First-principles data

formula; space group; system; theory; remark; result; expt.
rhombohedral Zr2CO; R-3m; -; PBEsol; -; formation energy -1.91 eV per atom; -
hexagonal ZrS; P6_3/mmc; -; r2SCAN; -; average volume per atom 17.7 Å^3/atom; ZrS (P4/nmm): volume = 19.88 Å³/atom (diffraction)
In2AlGaSSe3; P3m1; -; PBE+D3(BJ); -; "a-axis length 3.834 Å; c-axis lattice parameter 16.35 Å; ρ_calc 4.749 g/cm^3; mean nearest-neighbour distance 2.535 Å"; -
monoclinic HfNb2C3; C2/m; -; r2SCAN; -; density of states within about 0.4 eV of the Fermi energy 0.303 states/eV per atom; -
orthorhombic VNbO4; Cmmm; (010) plane strained biaxially by +3%, remaining dimensions unchanged; PBE+rVV10L; -; "density of states within about 0.2 eV of the Fermi energy 0.571 states/eV per atom; spin polarization P close to the Fermi level 86.33 %; max. atomic spin moment ms 1.599 Bohr magnetons"; -
H4FeMnO4; P2/m; -; rVV10; not the ground state; Mn-site bond length averaged over the 6 nearest neighbours 2.205 Å; -
matlockite-type SrFCl; P4/nmm; (001) plane strained biaxially by +2.4%, remaining dimensions unchanged; PBE; -; electron effective mass 0.39 m₀; -
monoclinic HfTiO4; P2_1/m; -; PBE; -; formation energy -3.27 eV per atom; HfTiO4 (orthorhombic alpha-PbO2 type, disordered, Pbcn): formation enthalpy = -2034 kJ/mol (powder, 298 K, oxide-melt solution calorimetry with tabulated oxide enthalpies)
rhombohedral Sb2Te3; R-3m; -; PBE+D3; -; average volume per atom 32.8 Å^3/atom; volume = 31.24 Å³/atom (diffraction)
cubic Zn3NCl3; Pm-3m; -; PW91+U; -; average volume per atom 16.0 Å^3/atom; -
CsCl-type MgPd; Pm-3m; ε_[001] = +3%, uniaxial; LDA; -; "density of states within about 0.2 eV of the Fermi energy 0.382 states/eV per atom; Fermi velocity averaged over the Fermi surface 6.325 10⁵ m/s; uniaxial stress σ (positive in tension) -1.784 GPa"; -
Sr2TiMoO6; P4/mmm; -; PBE+U; -; average volume per atom 12.6 Å^3/atom; -
tetragonal GeSnSTe; P4/mmm; external pressure of 8 GPa; r2SCAN; -; average volume per atom 23.4 Å^3/atom; -
PbHfO2S; P4/mmm; at 12 GPa; PBE; -; relative change in volume ΔV/V0 -8.445 %; -
orthorhombic In2AlAsSb2; Imm2; (001) plane strained biaxially by -1.5%; LDA; doubtful: so small a gap may close between the k-points; calculated bandgap energy 0.07 eV; -
HfWO5; Pm; +1% biaxial strain in the (001) plane; PBEsol; -; "a-axis length 3.914 Å; b-axis lattice constant 3.833 Å; c-axis lattice parameter 6.545 Å; ρ_calc 7.590 g/cm^3; mean nearest-neighbour distance 1.898 Å; smallest first-neighbour distance of oxygen 1.795 Å"; -
WS2; -; sheet, +2% biaxial strain in its plane; Stillinger-Weber (force field); -; "E_strain 10.52 meV atom⁻¹; mean in-plane 2D stress (positive = tensile) 2.849 N/m"; -
Li2TeO4; Cmcm; -; PBEsol; -; average volume per atom 11.9 Å^3/atom; Li2TeO4 (P4122): volume = 10.82 Å³/atom (diffraction)
Sr2HfZrO6; P4/m; on the lattice of Sr2HfTiO6; r2SCAN; -; hole eff. mass (directional harmonic avg.) 1.202 m₀; -
tetragonal CoAu3AgCd3; P4mm; -; PBE; -; "density of states within about 0.2 eV of the Fermi energy 0.557 states/eV per atom; spin polarization P close to the Fermi level -47.56 %; max. atomic spin moment ms 1.506 Bohr magnetons"; -
trigonal Nb2CoCuSn2; P3m1; ε_[1-100] = +3%, uniaxial; PBE; -; "density of states within about 0.2 eV of the Fermi energy 0.866 states/eV per atom; E_strain 4.920 meV atom⁻¹; uniaxial stress σ (positive in tension) 2.595 GPa"; -
Pb2SiGe3; P3m1; -; PET-OMat-S (machine-learned potential); -; average volume per atom 29.4 Å^3/atom; -
orthorhombic W2MoO9; Cmmm; (001) plane strained biaxially by +3%, remaining dimensions unchanged; PBEsol; -; calculated Eg (direct) 0.811 eV; -
orthorhombic HfMoO5; Pmn2_1; external pressure of 4 GPa; PBE; doubtful; hole eff. mass (directional harmonic avg.) 3.457 m₀; -
tetragonal SrAl2ZrO6; P4/mmm; -; LAK; -; electron effective mass 0.67 m₀; -
Sb2STe2; -; two-dimensional (2D) nanosheet, biaxial strain ε∥ = +1.2%; PBE; -; VBM depth below vacuum 5.27 eV; -
Ge; -; two-dimensional (2D) nanosheet; HSE06; -; calculated bandgap energy 0.00 eV; -
SrCa2F6; P-3m1; -3.6% biaxial strain in the (0001) plane; r2SCAN; -; calculated Eg (direct) 8.230 eV; -
In3Al3N5P; P3m1; -; PET-OMat-S (machine-learned potential); -; "G_Hill 53.86 GPa; modulus of elasticity (Hill average) 141.7 GPa; elastic stiffness coefficient c11 188.2 GPa; elastic stiffness coefficient c12 84.24 GPa; elastic stiffness coefficient c13 93.15 GPa; elastic stiffness coefficient c33 241.1 GPa"; -
rhombohedral NbMoCSi; R3m; (11-20) plane strained biaxially by -3.6%, remaining dimensions unchanged; r2SCAN; -; "density of states within about 0.2 eV of the Fermi energy 0.717 states/eV per atom; Fermi velocity averaged over the Fermi surface 3.940 10⁵ m/s; E_strain 56.25 meV atom⁻¹; half-trace of the in-plane stress tensor (compression negative) -20.17 GPa"; -
orthorhombic Na2PtO3; Fddd; (001) plane strained biaxially by -3%; PET-MAD-S 1.6 (machine-learned potential); -; average volume per atom 10.6 Å^3/atom; unstrained Na2PtO3 (Fddd): volume = 11.17 Å³/atom (diffraction)
hexagonal SbNbP2Cl2; P-6m2; external pressure of 1 GPa; LDA; -; density of states within about 0.2 eV of the Fermi energy 0.508 states/eV per atom; -